First-principles data

## rutile MgF2 [P42/mnm]
r²SCAN results
lattice parameter along the a axis: 4.605 Å
lattice constant c: 3.035 Å
crystal density: 3.215 g cm⁻³
⟨d$_{NN}$⟩: 1.972 Å
shortest bond length from Mg to its first coordination sphere: 1.972 Å
d$_{max}$ from Mg to its first coordination shell: 1.988 Å
measured: a = 4.623, c = 3.052 Å (rutile, single crystal, 298 K, single-crystal X-ray diffraction), density 3.18 g/cm³ (sellaite)

## BaZn$_2$As$_2$ [Pnma, no. 62]
LDA results
lattice parameter along the a axis: 9.734 Å
unit cell dimension b: 4.190 Å
lattice constant c: 10.65 Å
crystal density: 6.392 g cm⁻³
⟨d$_{NN}$⟩: 2.612 Å
shortest bond length from As to its first coordination sphere: 2.453 Å
measured: a = 10.01, b = 4.246, c = 10.91 Å (diffraction, on the paper's own axes)